Computed values

rhombohedral carbon (C) in No. 166, biaxially strained by +1.6% in the (0001) plane by DFT (LDA) → average volume per atom 9.2 Å³ per atom [measured: unstrained C (Fd-3m): volume 5.67 Å³/atom (313 K, diffraction)]
orthorhombic Ge3N2O3 in No. 36 by MACE-MPA-0 (machine-learned potential) → average volume per atom 11.3 Å³ per atom
monoclinic In2GaAlN4 in No. 8, +0.75% [100] uniaxial strain by DFT (PBEsol) → average volume per atom 13.2 Å³ per atom
monoclinic Nb4AsP3 in No. 5, -3% [010] uniaxial strain by MACE-MPA-0 (machine-learned potential) → average volume per atom 15.8 Å³ per atom
PtCoO2 delafossite, -3% [11-20] uniaxial strain by PET-OMat-S (machine-learned potential) → average volume per atom 10.3 Å³ per atom
cubic Laves phase lanthanum dialuminide by DFT (PBE) → average volume per atom 22.6 Å³ per atom
orthorhombic MnFe2Co3 in No. 65 by DFT (PBE) → average volume per atom 11.7 Å³ per atom
quartz (silica) in No. 154 by CHGNet 0.3.0+D3(BJ) (machine-learned potential) → average volume per atom 12.7 Å³ per atom [measured: volume 12.55 Å³/atom (diffraction)]
cubic Ti4GeC3 in No. 215 by DFT (PBE) → average volume per atom 15.4 Å³ per atom
monoclinic GeSi2O6 in No. 5 by PET-OMAD-S+D3(BJ) (machine-learned potential) → average volume per atom 12.6 Å³ per atom
rhombohedral V2CSi in No. 166 by DFT (PBEsol) → average volume per atom 11.3 Å³ per atom
defect chalcopyrite zinc thiogallate, -1% [100] uniaxial strain by DFT (PBEsol) → average volume per atom 20.3 Å³ per atom
demicheleite-(Cl) (bismuth sulfochloride), +1.5% [001] uniaxial strain by PBE+D3(BJ) → average volume per atom 25.4 Å³ per atom [measured: unstrained BiSCl (Pnma): volume 25.79 Å³/atom (diffraction)]
rhombohedral ScAlIn2O6 in No. 146 by DFT (PBEsol) → average volume per atom 11.2 Å³ per atom
rhombohedral Al2AsSb in No. 160 by PET-MAD-S 1.6 (machine-learned potential) → average volume per atom 26.2 Å³ per atom
tetragonal CoCu3 in No. 123 by DFT (LDA) → average volume per atom 10.7 Å³ per atom
HfTiSe4 in P-4m2 by DFT (PBEsol) → average volume per atom 21.8 Å³ per atom
beta-lead dioxide in No. 136 by DFT (PBE) → average volume per atom 14.8 Å³ per atom [measured: volume 13.88 Å³/atom (diffraction)]
AuCu3-type lanthanum tristannide by RPBE → average volume per atom 28.6 Å³ per atom [measured: volume 27.17 Å³/atom (diffraction)]
cubic SnGe in No. 216, at 4 GPa by DFT (PBEsol) → average volume per atom 26.7 Å³ per atom
monoclinic Sb4SSe2Te3 in No. 8, biaxially strained by +1% in the (001) plane by PET-OMAD-S+D3(BJ) (machine-learned potential) → average volume per atom 26.9 Å³ per atom
NbGa2 in P6/mmm by optB86b-vdW → average volume per atom 15.9 Å³ per atom
hexagonal SrHfCu10 in No. 191 by DFT (LDA) → average volume per atom 13.5 Å³ per atom
hexagonal Sc2AlBi3 in No. 187 by MACE-MPA-0 (machine-learned potential) → average volume per atom 27.9 Å³ per atom